Task: estimate the PET-MAD-S 1.6 (machine-learned potential) result for CSiTa$_2$ (space group R-3m, rhombohedral).
Answer: volume 13.7 Å³ per atom

Task: estimate the PBEsol result for rock-salt caesium iodide.
Answer: volume 55.9 Å³ per atom
Experimentally, CsI (Pm-3m) has a volume of 47.62 Å³/atom (diffraction).

Q: What does PET-OMAD-S (machine-learned potential) give for Al$_2$GeSiY$_2$ (space group C2/m, monoclinic) (under biaxial strain of -1.5% in the (100) plane)?
A: The E(ε) − E(0) is 5.680 meV atom⁻¹ and the direction-averaged in-plane stress σ$_{ip}$ (positive for tension) is -3.275 GPa.

Task: estimate the LAK result for WTiO4 (space group P21/c) (remark: doubtful: it includes the strain energy of another functional's geometry).
Answer: E$_{form}$ -2.67 eV/atom

Task: estimate the r2SCAN result for CsCl-type GaIr (space group Pm-3m, cubic).
Answer: temperature of fusion (T$_{fus}$) 1517 K

Q: What does r2SCAN+rVV10 give for CoIrPtRu (space group P4mm, tetragonal) (at the lattice parameters of RuCoPtNi) (remark: doubtful)?
A: The magnetization M is 0.46 μB per atom.

Q: What does GW (G0W0@PBE) give for GeSi$_5$ (space group P3m1, trigonal)?
A: The calculated energy gap is 1.06 eV.

Task: estimate the PBEsol result for GeSiTa$_2$ (space group Pmm2, orthorhombic) (+1% strain applied along the [010] axis).
Answer: calculated energy gap 0.00 eV